First-principles data

[DFT (PBEsol)] NaUO3 in Pm-3m: average volume per atom = 15.4 Å^3/atom [experiment: NaUO3 (Pnma): volume = 14.11 Å³/atom (diffraction)]